Calculated properties

1. cubic AlAuMg [F-43m]: DFT-r2SCAN mean atomic volume 19.8 Å^3/atom
2. orthorhombic N2OSi2 [Cmc2_1]: DFT-r2SCAN mean atomic volume 11.9 Å^3/atom [lab value: volume = 11.81 Å³/atom (diffraction)]
3. rhombohedral K2O3Pb2 [R32]: DFT-r2SCAN mean atomic volume 22.6 Å^3/atom [lab value: K2O3Pb2 (I213): volume = 21.31 Å³/atom (diffraction)]
4. CsSnIBr2 [Pmc21]: r2SCAN+rVV10 mean atomic volume 40.2 Å^3/atom
5. tetragonal MoNb4Te4 [I4/m]: DFT-r2SCAN mean atomic volume 23.9 Å^3/atom
6. rhombohedral LiPSn [R3m]: DFT-r2SCAN mean atomic volume 24.3 Å^3/atom
7. monoclinic Br2H6N2Sn [C2]: r2SCAN+rVV10 mean atomic volume 14.9 Å^3/atom
8. triclinic AlBr5Sb [P-1]: r2SCAN+D4 mean atomic volume 37.9 Å^3/atom
9. tetragonal CsPZn [P4/nmm]: r2SCAN+rVV10 mean atomic volume 25.8 Å^3/atom
10. monoclinic B2BaC5 [C2]: DFT-r2SCAN mean atomic volume 13.3 Å^3/atom
11. orthorhombic CaGaPt [Pnma]: DFT-r2SCAN mean atomic volume 19.8 Å^3/atom [lab value: volume = 20.14 Å³/atom (diffraction)]
12. monoclinic InNaTe3Zn [Cc]: DFT-r2SCAN mean atomic volume 35.0 Å^3/atom